First-principles data

formula	symmetry	system	method	remark	energy of formation [eV/atom]	expt.
W3MoS4O4	Cm	-	PBE+D3(BJ)	-	-1.38	-
InAl₅N₆	Cm	-	GGA-PBE	doubtful: it includes the strain energy of another functional's geometry	-1.10	-
MgCu2O3	Pmmn	-	MACE-MPA-0 (machine-learned potential)	-	-1.38	-
Bi2O2Se	I4/mmm	-	r²SCAN	doubtful: it includes the strain energy of another functional's geometry	-1.05	formation enthalpy -437.7 kJ/mol (298 K, temperature dependence of measured decomposition pressure)
Co₃Ni₂Si₁₀	C2/m	-	MACE-MPA-0 (machine-learned potential)	-	-0.46	-
LaAgOS	P4/nmm	-	GGA-PBE	doubtful: it includes the strain energy of another functional's geometry	-1.96	-
NbMnGe	P6̄2m	-	DFT-LDA	-	-0.38	-
Nb₃Te₄	P6₃/m	-	DFT-LDA	doubtful: it includes the strain energy of another functional's geometry	-0.47	-
MoW₂S₃Te₃	-	sheet	PET-OMAD-S (machine-learned potential)	-	-0.45	-
Hg₃S₂Te	P3m1	-	PET-MAD-S 1.6 (machine-learned potential)	-	-0.18	-
Cs₂Tl₂Cl₃F₃	R3m	-	GGA-PBEsol	-	-1.91	-
wurtzite CuCl	P6₃mc	-	GGA-PBEsol	-	-0.42	CuCl (F-43m): formation enthalpy -137.2 kJ/mol
TiPdSi₂	P2₁/m	-	GGA-PBEsol	-	-0.56	-
CdCl₂	P4̄m2	-	DFT-LDA	-	-1.21	CdCl2 (R-3m): formation enthalpy -93 kcal/mol, or -1.34 eV/atom (291 K)
alpha-quartz SiO₂	-	-	r²SCAN	-	-3.02	formation enthalpy -910.9 kJ/mol (298 K, Kubaschewski thermochemical tables)
PtNiSi	P3m1	-	PW91	doubtful: it includes the strain energy of another functional's geometry	-0.53	-
Sn₄Ge₁₀SiC	Pm	-	GGA-PBEsol	-	0.24	-
NiFe	R3̄m	-	GGA-PBE	doubtful: it includes the strain energy of another functional's geometry	0.02	-
InAlGaAs₃	C222₁	-	r²SCAN	-	-0.48	-
ordered InP₀.₈Sb₀.₂	I4̄m2	-	GGA-PBEsol	-	-0.15	-
ordered PbHf₀.₅Ti₀.₅O₃	I4/m	-	GGA-PBE	-	-2.45	-
ScGaAlInO₆	R3	-	GGA-PBE	-	-2.39	-
W₂MoSi₆	C222	-	SCAN	doubtful: it includes the strain energy of another functional's geometry	-0.26	-
Mo₃RuSi₄	P6̄m2	-	GGA-PBEsol	-	-0.44	-